First-principles data

We ran r2SCAN on tetragonal Ba₂CoPtN (space group P4/mmm, no. 123) (at 2 GPa) and found that its net magnetic moment μ is 0.00 μB/atom.
We ran BEEF-vdW on Hf3TiO8 (space group Pm-3m) and found that its calculated minimum vertical band gap is 1.535 eV.
When tetragonal Gd₃S₂F₄ (space group I4/mmm, no. 139) is calculated with r2SCAN (remark: doubtful: the run may have ended in a false, metastable or unconverged electronic or spin state), the net magnetic moment μ is 2.30 μB/atom.
We ran MACE-MPA-0+D3(BJ) (machine-learned potential) on orthorhombic Cd₃MgS₃Se (space group Amm2, no. 38) and found that its enthalpy of formation is -0.84 eV per atom.
When CuH4WNTe4 (space group I-4) is calculated with MACE-MPA-0+D3(BJ) (machine-learned potential), the wavenumber of the lowest-lying optical phonon at the Brillouin zone centre (negative if imaginary) is 36.27 cm⁻¹.
When Sr2RhAl (space group R3m) is calculated with LDA, the mean atomic volume is 30.7 Å3/atom.
When hexagonal HfB₂ ([1-100] axis strained uniaxially by +1%) is calculated with MACE-MPA-0 (machine-learned potential), the mean atomic volume is 10.0 Å3/atom. As measured, unstrained HfB2 (P6/mmm) has a volume of 9.90 Å³/atom (diffraction).
We ran r2SCAN on NaCaTlSi (space group F-43m) and found that its mean atomic volume is 24.7 Å3/atom.
We ran rVV10 on cubic He (space group Fm-3m, no. 225) and found that its calculated band-gap energy is 17.79 eV.
When hexagonal NbCo₂ (space group P6₃/mmc, no. 194) ([0001] axis strained uniaxially by -0.5%) is calculated with r2SCAN, the calculated band-gap energy is 0.00 eV. In the lab, unstrained NbCo2 (MgCu2 type, Fd-3m) shows a band gap of 0 eV (a metal, no gap).
When M'-YTaO₄ (space group P2/c, no. 13) ([010]–[001] shear strain: +2.4%) is calculated with PBEsol, the conduction-band effective mass is 1.64 m_e.
We ran r2SCAN on cubic Ni₄AgSe₈ (space group F-43m, no. 216) and found that its unit cell dimension a is 10.18 Å, its mass per unit volume is 6.145 g cm⁻³, its average nearest-neighbour interatomic distance is 2.406 Å, its shortest bond length from Ag to its first coordination sphere is 2.502 Å and its longest Ag–neighbour distance in the first coordination sphere is 2.502 Å.
When rhombohedral B₆As (space group R-3m, no. 166) ([0001]–[11-20] shear strain: +0.75%) is calculated with PET-MAD-S 1.6 (machine-learned potential), the energy difference ΔE with respect to the unstrained lattice is 0.247 meV atom⁻¹ and the tangential stress is 1.132 GPa.
We ran PBEsol on orthorhombic In₂BiSe (space group Imma, no. 74) and found that its enthalpy of formation is -0.17 eV per atom.
When Sr2WO4 (space group I4/mmm) is calculated with MACE-MPA-0 (machine-learned potential) (remark: without LO-TO splitting), the top zone-centre optical mode is 575 cm⁻¹.
When Li2CdSiS2Se2 (space group Cc) is calculated with PBEsol, the calculated minimum vertical band gap is 1.958 eV.